First-principles data

With r²SCAN+SOC, we obtain for Ta₁₆V₂N₉ in C2/m (middle dopant pair) a density of states within about 0.4 eV of the Fermi level of 0.398 states/eV per atom and an interaction energy of the pair (negative for attraction) of -0.011 eV.
Calculations on a neutral Mo vacancy (site 1 of 2) in BaMoO₃ in R-3m (30-atom host supercell) with r2SCAN meta-GGA yield a density of states within about 0.4 eV of the Fermi level of 0.239 states/eV per atom, a spin polarisation near the Fermi level of 73.54 % and a largest spin moment on one atom of 0.999 μB.
With PBEsol+SOC, we obtain for full-Heusler MnCo₂Ge a density of states within about 0.4 eV of the Fermi level of 0.412 states/eV per atom, a largest spin moment on one atom of 3.012 μB and a largest orbital moment on one atom, in size of 0.028 μB. Experiment gives it an ordered moment of 3.25 μB (for Mn, XMCD).
Calculations on a neutral Rh vacancy (next to 10 Rh and 2 V) in VRh₇ in Fm-3m (32-atom host supercell) with rVV10 yield a density of states within about 0.4 eV of the Fermi level of 1.163 states/eV per atom.
With r2SCAN meta-GGA, we obtain for the neutral Y self-interstitial in YMn₂Ga₂C in P4/mmm (24-atom host supercell) a density of states within about 0.4 eV of the Fermi level of 0.422 states/eV per atom, a spin polarisation near the Fermi level of 14.69 %, a net spin moment of the cell of 20.56 μB and a largest spin moment on one atom of 2.745 μB.
With HISS, we obtain for substitutional Ga on the Sn site in Au₂Zn₃Sn₂ in P6₃/mmc (1 of 12 replaced) a density of states within about 0.4 eV of the Fermi level of 0.269 states/eV per atom.
With mTASK, we obtain for L21 TiFe₂Al (remark: doubtful) a density of states within about 0.4 eV of the Fermi level of 0.770 states/eV per atom, a spin polarisation near the Fermi level of -49.80 % and a largest spin moment on one atom of 2.466 μB.
Calculations on LaAg2Al2 in I4/mmm with TM yield a density of states within about 0.4 eV of the Fermi level of 0.620 states/eV per atom.
Calculations on neutral Pt on the Zr site in MgZrPtPd in F-43m (32-atom host supercell) with HSE06 hybrid DFT yield a density of states within about 0.4 eV of the Fermi level of 0.465 states/eV per atom.
Calculations on substitutional Cl on the O site (site 3 of 4) in Ba₂LaCu₃O₇ in P4mm (1 of 28 replaced) with r2SCAN meta-GGA yield a density of states within about 0.4 eV of the Fermi level of 0.336 states/eV per atom.
Calculations on BaCaRh₂Ge₂ in P4mm with DFT-LDA yield a density of states within about 0.4 eV of the Fermi level of 0.541 states/eV per atom.
Calculations on substitutional Nb on the Ca site in CaHf₃N₄ in P6₃/mmc (1 of 6 replaced) with r2SCAN meta-GGA yield a density of states within about 0.4 eV of the Fermi level of 0.239 states/eV per atom.
With DFT (PBEsol), we obtain for Zr5Ge3N in P63/mcm a density of states within about 0.4 eV of the Fermi level of 0.458 states/eV per atom.
Calculations on a neutral Zn vacancy (site 2 of 3) in Zr₄NbZn₅ in P4/mmm (40-atom host supercell) with vdW-DF2 yield a density of states within about 0.4 eV of the Fermi level of 0.667 states/eV per atom.
Calculations on substitutional Ga on the In site in Sr₆In₂NF in Fm-3m (1 of 8 replaced) with r2SCAN meta-GGA yield a density of states within about 0.4 eV of the Fermi level of 0.611 states/eV per atom.
Calculations on FeAuSb₄ in P2₁/c with DFT (PBEsol) yield a density of states within about 0.4 eV of the Fermi level of 0.610 states/eV per atom.